With HSE06+D3, we obtain for Cd$_{2}$SBr$_{2}$ in I$\bar{4}$m2 a magnetic moment of 0.0 μ_B/atom.
Experimentally, MgSe (zinc blende, F-43m) has a band gap of 4.05 eV (300 K). Calculations on MgSe in P6$_{3}$/mmc with HSE06 hybrid DFT yield a calculated band gap of 2.9 eV.
Calculations on PtK$_{2}$P$_{2}$ in Cmcm with HSE06 hybrid DFT yield a calculated band gap of 1.3 eV.
Calculations on Pd$_{4}$Mg$_{3}$As$_{4}$ in P$\bar{4}$3m with r2SCAN meta-GGA yield a formation energy per atom of -0.4 eV atom⁻¹.
With HSE06 hybrid DFT, we obtain for BPH$_{4}$ in Amm2 a calculated minimum vertical gap between the valence and conduction bands of 6.00 eV.
Experimentally, ScS (Fm-3m) has a formation enthalpy of -413 kJ/mol, or -2.14 eV/atom (powder, 298 K, mass-loss Knudsen effusion). Calculations on B1 ScS with the RPA on formation and cohesion (on r2SCAN's orbitals) yield a formation energy E$_{f}$ at the RPA level of -2.05 eV atom⁻¹ and a RPA atomization energy per atom of 5.38 eV atom⁻¹.
With r2SCAN+rVV10, we obtain for Bi2S2AtI in Pmm2 an electron effective mass m* of 0.25 m₀.
Calculations on Hg5Al in P63/mmc with r2SCAN meta-GGA yield a magnetic moment of 0.0 μ_B/atom.
With r2SCAN+rVV10, we obtain for ZnMg$_{2}$BN$_{3}$ in P$\bar{6}$m2 a density ρ of 3.30 g/cm³, an E$_{compound}$ − E$_{competing}$ phases of -11 meV per atom and a crystal binding energy relative to isolated atoms of 4.60 eV atom⁻¹.
Calculations on O3-RhNaO$_{2}$ (temperature: 300, grain: 20) with r2SCAN meta-GGA yield a 4-phonon to total scattering rate ratio for heat-carrying modes (phonon BTE, r2SCAN, 300 K) of 13 % and a phonon mean free path at 50% cumulative lattice thermal conductivity at 300 K (BTE, r2SCAN) of 76.1 nm.
Calculations on InPd$_{3}$ in P4/mmm with r2SCAN meta-GGA yield a minimum over directions of the r2SCAN phonon-limited resistivity ρ at 300 K of 10.74 micro-ohm cm, a maximum-to-minimum directional resistivity ratio from the r²SCAN functional of 1.05, an electrical resistivity due to phonon scattering at 77 K, calculated with Ziman's formula and the r2SCAN functional of 2.01 micro-ohm cm, a r2SCAN phonon-limited TCR at 300 K of 0.352 % per K, a r2SCAN Drude scattering time τ at 300 K of 24.2 fs and a r2SCAN plasma frequency of 4.27 eV.
Calculations on Co$_{2}$CaSi$_{2}$ in I4/mmm with GGA-PBEsol yield a ρ(300 K) for 8 nm × 8 nm wire of 21.1 micro-ohm cm.
Calculations on L12 Pd3Au in Pm-3m with r2SCAN meta-GGA yield a calculated band gap of 0.0 eV.
With r2SCAN+rVV10, we obtain for cubic ScN an electron effective mass m* of 0.24 m₀.
With r2SCAN+rVV10, we obtain for 1T-TiTe$_{2}$ a solar absorptance of a flat surface of 55 %, a −ε$_{1}$/ε$_{2}$ at 633 nm of 0.00 and an optical reflectivity at a wavelength of 633 nm of 33 %.
With r2SCAN+rVV10, for the best-conducting or the mean polarisation, we obtain for Ag$_{2}$Tl$_{3}$Te$_{6}$ in I4/mmm (remark: above a zero of ε1 at 2.46 eV that is too damped to count) a lowest plasmon energy for the most conductive or the average polarisation of 12.72 eV.
Calculations on NaSb$_{3}$O$_{4}$I$_{2}$ in Amm2 with HSE06 hybrid DFT yield a calculated band gap of 2.1 eV.
With r2SCAN meta-GGA, we obtain for GaNiSrNa in Cmcm a solar absorptance of a flat surface of 36 %, a −ε$_{1}$/ε$_{2}$ at 633 nm of 0.70, an optical reflectivity at a wavelength of 633 nm of 57 %, a T$_{vis}$ (daylight, 10 nm thick film) of 53 %, a ΔR between polarizations at 633 nm of 7 points and an avg. imaginary dielectric constant from band-to-band transitions (800–2500 nm) of 23.8.
With r2SCAN meta-GGA, we obtain for LuNbO4 in I41/amd a maximum zone-center phonon frequency without the nonanalytic correction of 917 cm⁻¹, a frequency of the most intense Raman mode in the 120–400 cm⁻¹ range of 309 cm⁻¹, a differential Raman cross-section per unit volume of the most intense peak between 120 and 400 cm⁻¹ of 240.7 10⁻⁹ per cm and steradian, a differential Raman cross-section per unit volume summed over all non-LO lines between 120 and 400 cm⁻¹ of 359.2 10⁻⁹ per cm and steradian and an area fraction of the most intense Raman band in the 120–400 cm⁻¹ range among all bands above 50 cm⁻¹ (excluding longitudinal modes) of 27 %.
With scattering in proportion to the density of states in r2SCAN with spin-orbit coupling, we obtain for KLiCd2Bi2 in P-3m1 (temperature: 300, doping: 20) an n-type Seebeck coefficient S (n = 10²⁰ cm⁻³, T = 300 K, scattering rate ∝ DOS) of -5 μV K⁻¹ and a thermoelectric power for 10²⁰ holes/cm³ at 300 K in the DOS scattering model of 35 μV K⁻¹.
With r2SCAN+rVV10, we obtain for VCuRb$_{2}$S$_{4}$ in Fddd (remark: without LO-TO splitting) an ω$_{max}$(Γ) of 488 cm⁻¹.
With r2SCAN meta-GGA, we obtain for LuLiGe in P$\bar{6}$2m a formation energy per atom of -0.8 eV atom⁻¹.
Calculations on YTlSe$_{2}$ in R$\bar{3}$m with evGW0 yield a calculated band gap of 2.2 eV.
With HSE06 hybrid DFT, we obtain for NbTiYO$_{6}$ in P2$_{1}$/c a calculated minimum vertical gap between the valence and conduction bands of 4.72 eV.
Calculations on SnCaSb$_{2}$Br$_{4}$ in P2$_{1}$/m with r2SCAN+rVV10 yield a calculated band gap of 1.4 eV.
Calculations on BaNaP in P$\bar{6}$2m with r2SCAN+rVV10 yield a formation energy per atom of -1.0 eV atom⁻¹.
With r2SCAN meta-GGA, we obtain for CaNH in R3m a high-frequency dielectric constant of 4.43, a frequency of the lowest Γ-point optical mode of 216 cm⁻¹, an ω$_{max}$(Γ) with LO–TO splitting of 3338 cm⁻¹ and a mean infrared-active phonon frequency of 220 cm⁻¹.
Calculations on Pb$_{4}$Tl$_{4}$Ba in I4/mmm with r2SCAN+rVV10 yield a mean atomic volume of 32 Å^3/atom.
Calculations on SrInGa in P-6m2 with r2SCAN meta-GGA yield a density ρ of 5.16 g/cm³, an E$_{compound}$ − E$_{competing}$ phases of 70 meV per atom, a crystal binding energy relative to isolated atoms of 2.89 eV atom⁻¹ and a DOS at the Fermi level of 0.47 per eV per atom.
With r2SCAN meta-GGA, we obtain for cubic CdO$_{2}$ in Pa$\bar{3}$ a formation energy per atom of -0.7 eV atom⁻¹.
Calculations on Re$_{2}$WTi in Fm$\bar{3}$m with GGA-PBEsol yield a ρ(300 K) for 8 nm × 8 nm wire of 28.8 micro-ohm cm.
Experiment gives MnB2 (P6/mmm) a band gap of 0 eV (a metal, no gap). Calculations on AlB2-type MnB2 in P6/mmm with r2SCAN meta-GGA yield a calculated band gap of 0.0 eV.